{"compound": "sulfur", "space_group": "Cmme", "system": "under 1 GPa", "method": "HSE06+D3", "lattice constant a [Å]": 3.816, "lattice constant b [Å]": 9.668, "lattice constant c [Å]": 5.111, "density [g/cm³]": 2.259, "mean distance to the nearest neighbour [Å]": 1.859, "shortest distance from S to its first shell of neighbours [Å]": 1.859, "experiment": "S (Fddd) at ambient pressure: density 2.05 g/cm³ (298 K, average of listed range)"}
{"compound": "AuCuIn4", "space_group": "P4/mmm", "system": "+0.5% biaxial strain in the (110) plane", "method": "r2SCAN", "lattice constant a [Å]": 4.530, "lattice constant c [Å]": 6.540, "density [g/cm³]": 8.905, "mean distance to the nearest neighbour [Å]": 2.763, "shortest distance from Au to its first shell of neighbours [Å]": 2.842, "longest distance from Au to its first shell of neighbours [Å]": 2.842}
{"compound": "ruthenium monoboride", "space_group": "P-6m2", "system": "+2.4% biaxial strain parallel to (11-20)", "method": "r2SCAN", "lattice constant a [Å]": 2.899, "lattice constant c [Å]": 2.913, "density [g/cm³]": 8.934, "mean distance to the nearest neighbour [Å]": 2.199, "shortest distance from Ru to its first shell of neighbours [Å]": 2.199, "longest distance from Ru to its first shell of neighbours [Å]": 2.223, "experiment": "unstrained RuB (P-6m2): a = 2.851, c = 2.855 Å (experimental value quoted from the source's ref. 10)"}
{"compound": "Ba2LaRuO6", "space_group": "R-3", "method": "HSE06", "remark": "not the ground state", "lattice constant a [Å]": 6.061, "lattice constant c [Å]": 14.64, "density [g/cm³]": 6.532, "mean distance to the nearest neighbour [Å]": 2.153, "shortest distance from Ba to its first shell of neighbours [Å]": 2.769, "longest distance from Ba to its first shell of neighbours [Å]": 3.069}
{"compound": "CdN6", "space_group": "C2", "method": "r2SCAN", "lattice constant a [Å]": 13.95, "lattice constant b [Å]": 5.420, "lattice constant c [Å]": 5.435, "density [g/cm³]": 3.255, "mean distance to the nearest neighbour [Å]": 1.315, "β of the conventional cell [°]": 102.6, "experiment": "CdN6 (orthorhombic, Pbca): density 3.24 g/cm³ (298 K)"}
{"compound": "4H-zinc sulfide", "method": "r2SCAN", "lattice constant a [Å]": 3.808, "lattice constant c [Å]": 12.46, "density [g/cm³]": 4.136, "mean distance to the nearest neighbour [Å]": 2.333, "shortest distance from S to its first shell of neighbours [Å]": 2.332, "longest distance from S to its first shell of neighbours [Å]": 2.338, "experiment": "a = 3.82, c = 12.48 Å (4H); ZnS (wurtzite 2H, P63mc): density 4.09 g/cm³ (X-ray density)"}
{"compound": "Nb3CN2", "space_group": "Cm", "method": "r2SCAN", "lattice constant a [Å]": 7.717, "lattice constant b [Å]": 2.988, "lattice constant c [Å]": 5.910, "density [g/cm³]": 7.977, "mean distance to the nearest neighbour [Å]": 2.230, "β of the conventional cell [°]": 103.1}
{"compound": "CaAuP", "space_group": "P63/mmc", "method": "r2SCAN", "lattice constant a [Å]": 4.262, "lattice constant c [Å]": 7.931, "density [g/cm³]": 7.135, "mean distance to the nearest neighbour [Å]": 2.694, "mean distance from Au to its 3 nearest neighbours [Å]": 2.461, "experiment": "a = 4.245, c = 7.87 Å (diffraction)"}
{"compound": "magnesium pyrovanadate", "space_group": "C2/m", "system": "-0.5% biaxial strain parallel to (100)", "method": "r2SCAN", "lattice constant a [Å]": 6.415, "lattice constant b [Å]": 8.567, "lattice constant c [Å]": 4.916, "density [g/cm³]": 3.304, "mean distance to the nearest neighbour [Å]": 1.771, "shortest distance from Mg to its first shell of neighbours [Å]": 2.052, "experiment": "unstrained Mg2V2O7 (phase not stated): density 3.1 g/cm³ (298 K)"}
{"compound": "KLiPdCl6", "space_group": "P312", "method": "r2SCAN", "lattice constant a [Å]": 6.326, "lattice constant c [Å]": 6.947, "density [g/cm³]": 2.519, "mean distance to the nearest neighbour [Å]": 2.443, "shortest distance from Cl to its first shell of neighbours [Å]": 2.333, "longest distance from Cl to its first shell of neighbours [Å]": 2.527}
{"compound": "zincblende gallium antimonide", "method": "r2SCAN", "lattice constant a [Å]": 6.134, "density [g/cm³]": 5.510, "mean distance to the nearest neighbour [Å]": 2.656, "mean distance from Sb to its 4 nearest neighbours [Å]": 2.656, "experiment": "a = 6.094 Å (300 K), density 5.619 g/cm³ (sphalerite)"}
{"compound": "chalcopyrite CuGaSe2", "space_group": "I-42d", "method": "HSE06", "lattice constant a [Å]": 5.650, "lattice constant c [Å]": 11.11, "density [g/cm³]": 5.454, "mean distance to the nearest neighbour [Å]": 2.431, "mean distance from Se to its 4 nearest neighbours [Å]": 2.433, "experiment": "a = 5.6 Å (chalcopyrite, X-ray diffraction), density 5.45 g/cm³ (chalcopyrite)"}